How well do first-principles methods describe T2 phase W5SiB2?

Debye temperature
- calculated, SevenNet-l3i5 (machine-learned potential): 363.9 K
- calculated, r2SCAN meta-GGA: 457 K
- measured: 470 K (calorimetric, low-temperature heat capacity)

Band gap
- calculated, DFT-LDA: 0.00 eV
- calculated, GGA-PBEsol: 0.00 eV
- calculated, GGA-PBE: 0.00 eV
- calculated, r2SCAN meta-GGA: 0.00 eV
- measured: 0 eV (Mo5SiB2 type (T2), a metal, no gap)